CaCuOS (space group Pmmm); PBE; unit-cell edge length a 3.689 Å; b lattice parameter 4.069 Å; unit-cell edge length c 4.470 Å; density 3.753 g/cm^3; nearest-neighbor distance averaged over all atoms 2.263 Å
barium strontium titanium oxide BaSrTi$_{2}$O$_{6}$ (space group P4/mmm); GW (G₀W₀@PBE); calculated E$_{gap}$ 3.22 eV [measured: Ba0.5Sr0.5TiO3 (alloy, Pm-3m): optical gap = 3.96 eV (film)]
TaNb5C6 (space group P-6), +1% biaxial strain in the (0001) plane; PBEsol (remark: doubtful: the cells may differ in a second way, such as a distortion that only some of them made, so their differences needn't come from the stated change); DOS within ~0.4 eV of E$_{F}$ 0.599 states/eV per atom; strain energy 3.576 meV/atom; avg. in-plane stress (+ = tension) 3.829 GPa
Ga3AlN4 (space group Pm), +2% biaxial strain in the (001) plane; HSE06@PBE; calculated E$_{g}$ (direct) 3.366 eV [measured: Ga3AlN4 (alloy, P63mc): band gap = 3.95 eV (film, 106 nm, 300 K, spectroscopic ellipsometry)]
CNNbW (space group Pmm2), -3% biaxial strain in the (010) plane; PET-OMat-S (machine-learned potential); cell volume per atom 10.5 Å³ per atom
magnesium cobalt tin sulfide MgCo$_{2}$Sn$_{2}$S$_{2}$ (space group C2/m), -3% biaxial strain in the (001) plane; PET-OMat-S (machine-learned potential); strain energy 11.01 meV/atom; avg. in-plane stress (+ = tension) -3.583 GPa
indium gallium antimonide InGa$_{3}$Sb$_{4}$ (space group P$\bar{4}$m2); WC; calculated E$_{gap}$ 0.00 eV [measured: Ga0.75In0.25Sb (alloy, F-43m): band gap = 0.5 eV (polycrystal, 300 K, electrical and optical)]
Ba$_{4}$Se$_{3}$Te (space group Pm$\bar{3}$m); LAK; cell volume per atom 39.9 Å³ per atom
Al2YLuO6 (space group P4/mmm); r²SCAN; calculated E$_{g}$ (direct) 3.724 eV
potassium bismuth zirconium oxide KBiZr$_{2}$O$_{6}$ (space group Pmm2); PBE; unit-cell edge length a 4.144 Å; b lattice parameter 8.415 Å; unit-cell edge length c 4.252 Å; density 5.897 g/cm^3; nearest-neighbor distance averaged over all atoms 2.157 Å
Sn5Si6 (space group C2/c), at 6 GPa; PBEsol; cell volume per atom 19.7 Å³ per atom
Na2CoMo2O8 (space group P-1); r²SCAN; max. atomic spin moment m$_{s}$ 2.680 μ_B
gadolinium lanthanum ruthenium silicide GdLaRu$_{4}$Si$_{4}$ (space group Cmmm), +1% biaxial strain in the (010) plane, other dimensions held; MACE-MPA-0 (machine-learned potential); strain energy 3.593 meV/atom; avg. in-plane stress (+ = tension) 3.231 GPa
potassium sodium hydride KNaH$_{2}$ (space group P4/mmm); RPBE+D3 (remark: without LO-TO splitting); highest phonon wavenumber at q = 0 (without LO–TO splitting) 760 cm-1
Pb2HfNbO6 (space group P4/mmm), under biaxial strain of -1.2% in the (110) plane; PBEsol; strain perpendicular to the (110) plane 1.402 %
RuNi (space group P3m1); PET-OMat-S (machine-learned potential); cell volume per atom 12.5 Å³ per atom
NbReS$_{2}$Se$_{2}$ (space group P$\bar{6}$m2), -3% biaxial strain in the (0001) plane; optB88-vdW; cell volume per atom 19.6 Å³ per atom
intermetallic WRe$_{7}$ (space group Pmmm), -1.5% uniaxial strain along [100]; PBEsol; DOS within ~0.2 eV of E$_{F}$ 0.811 states/eV per atom; strain energy 4.984 meV/atom; uniaxial stress (tension positive) -7.356 GPa
copper niobium oxide CuNbO$_{3}$ (space group R3c); LDA+U (remark: doubtful); hole conductivity effective mass (directional harmonic mean) 4.797 m_e
Ce2SnPbO6 (space group R3); MACE-MPA-0+D3(BJ) (machine-learned potential); E$_{form}$ -2.61 eV atom⁻¹
SrPbPI (space group Pmm2); LDA; cell volume per atom 40.8 Å³ per atom
rock-salt AsLa, +1.5% biaxial strain in the (001) plane; SevenNet-l3i5 (machine-learned potential); frequency of the lowest Γ-point optical mode (negative values denote imaginary frequencies) 81.71 cm-1
titanium silicide TiSi (space group Cmmm), +2% uniaxial strain along [001], other dimensions held; PBEsol; DOS within ~0.2 eV of E$_{F}$ 0.573 states/eV per atom; Fermi velocity averaged over the Fermi surface 4.608 10⁵ m/s; strain energy 4.056 meV/atom; uniaxial stress (tension positive) 4.979 GPa
tetragonal P$_{2}$Zn; PBEsol; cell volume per atom 19.3 Å³ per atom [measured: volume = 19.99 Å³/atom (diffraction)]
tungsten molybdenum silicide W$_{2}$MoSi$_{6}$ (space group C222), +0.8% biaxial strain in the (100) plane; MACE-MPA-0 (machine-learned potential) (remark: without LO-TO splitting); highest phonon wavenumber at q = 0 (without LO–TO splitting) 414 cm-1
intermetallic PtAl (space group R$\bar{3}$m); LDA; cell volume per atom 14.3 Å³ per atom
InAl2NAs2 (space group I-4m2); PET-OMat-S (machine-learned potential) (remark: without LO-TO splitting); highest phonon wavenumber at q = 0 (without LO–TO splitting) 434 cm-1
tungsten molybdenum selenide WMoSe$_{4}$ (space group Pmma), +2% biaxial strain in the (100) plane; MACE-MPA-0+D3(BJ) (machine-learned potential); strain energy 11.48 meV/atom; avg. in-plane stress (+ = tension) 4.357 GPa
F$_{2}$OSn$_{2}$ (space group C2/m), +1% biaxial strain in the (001) plane, other dimensions held; HSE06@PBE; calculated E$_{g}$ (direct) 3.462 eV
Mg2GaIn3O8 (space group R-3m); rSCAN; calculated E$_{gap}$ 2.63 eV
intermetallic KNa$_{3}$Ga$_{6}$ (space group I4mm); TPSS; calculated E$_{gap}$ 0.00 eV
SiSn (space group P6$_{3}$/mmc); PBEsol; C$_{13}$ 61.69 GPa; C$_{33}$ 123.8 GPa; C$_{44}$ 36.53 GPa; ν$_{VRH}$ 0.339; speed of sound (longitudinal, polycrystalline) 4.310 km s⁻¹; speed of sound (shear waves, polycrystal) 2.127 km s⁻¹